## gallium phosphate [I-4]
r²SCAN results
mean atomic volume: 14.9 Å³ per atom
expt.: GaPO4 (P3121): volume 12.74 Å³/atom (293 K, diffraction)

## Mg6ZnO7 [C2/m], (100) plane strained biaxially by +0.5%
SevenNet-l3i5 (machine-learned potential) results
strain-induced change in total energy: 0.478 meV/atom
mean biaxial stress (tension positive): 1.574 GPa

## TlNaBa2I6 [P4/mmm], cell parameters taken from TlNaPb2I6
HSE06@PBE results
calculated Eg: 2.06 eV

## SnGeSSe [P3m1]
PBEsol results
Voigt–Reuss–Hill shear modulus: 15.03 GPa
aggregate Young's modulus Y (VRH): 38.47 GPa
stiffness matrix element C11: 54.23 GPa
stiffness matrix element C12: 21.05 GPa
stiffness matrix element C13: 21.53 GPa
stiffness matrix element C33: 32.87 GPa

## Ba3HfZr2O9 [Cmmm], -3% biaxial strain in the (001) plane
PBE results
me*: 0.45 m_0

## palladium disulfide [Pbca], (010) plane strained biaxially by -0.8%
PBE+D3(BJ) results
longest Pd–neighbour distance in the first coordination sphere: 2.338 Å
strain perpendicular to the (010) plane: 0.255 %

## La2MnHfO6 [P4/mmm]
PBEsol results
DOS within ~0.2 eV of EF: 0.388 states/eV per atom
spin polarization near the Fermi level: -50.99 %
maximum spin magnetic moment on a single atom: 2.579 μ_B

## BaAl2Te4 [I422]
rev-vdW-DF2 results
min. optical phonon freq. at Γ (imag. as negative): 28.57 cm⁻¹

## SnSiO4 [P2]
MACE-MPA-0 (machine-learned potential) results
heat of formation: -2.19 eV atom⁻¹

## InGa2AlO6 [R3]
PBE results
stiffness matrix element C13: 99.88 GPa
stiffness matrix element C33: 290.1 GPa
stiffness matrix element C44: 70.33 GPa
polycrystalline Poisson's ratio ν (Hill average): 0.300
longitudinal sound velocity vl (polycrystalline): 7.030 km s⁻¹
transverse acoustic velocity vT in polycrystalline form: 3.756 km s⁻¹

## chalcopyrite AgGaS2 [I-42d], +1% biaxial strain in the (001) plane
PBE0@PBE results
calculated Eg: 2.65 eV
expt.: unstrained AgGaS2 (I-42d): band gap 2.73 eV

## AsSb3 [Cm], +1% biaxial strain in the (100) plane
rVV10 results
length of lattice vector a: 12.08 Å
lattice parameter b: 4.270 Å
c lattice constant: 4.915 Å
density: 5.773 g/cm³
average nearest-neighbor distance: 2.783 Å
minimum distance from As to its nearest neighbors: 2.706 Å